DFT results

r²SCAN gives Hf₃MnN in Cmcm a volume of 16.4 Å3/atom.
r²SCAN gives In₄SnO₇ in Pmn2₁ a volume of 15.8 Å3/atom.
r²SCAN gives LaY₂Pt in Pnma (spin polarization neglected) a volume of 29.4 Å3/atom.
r²SCAN gives MgPdTe in F-43m a volume of 21.4 Å3/atom.
r²SCAN gives BaCrN2 in Cmce a volume of 16.2 Å3/atom.
r²SCAN predicts that CaSc2O in R-3m has a volume of 20.2 Å3/atom.
r²SCAN gives SiAs₄Te₇ in P-3m1 a volume of 28.5 Å3/atom.
When Nd3S4 (I-43d) is measured, the volume is 22.13 Å³/atom (diffraction). r²SCAN gives Nd3S4 in I-43d a volume of 22.6 Å3/atom.
r²SCAN+rVV10 predicts that CaPb₃Te₄ in R-3m has a volume of 33.8 Å3/atom.
When YTl3 (Pm-3m) is measured, the volume is 25.71 Å³/atom (diffraction). r²SCAN predicts that AuCu3-type YTl₃ in Pm-3m has a volume of 26.5 Å3/atom.
r²SCAN predicts that hexagonal CsMgCl3 in P63/mmc has a volume of 28.6 Å3/atom.
r²SCAN gives Fe₅Ga₃Ge₂ in P4/mmm (spin polarization neglected) a volume of 11.6 Å3/atom.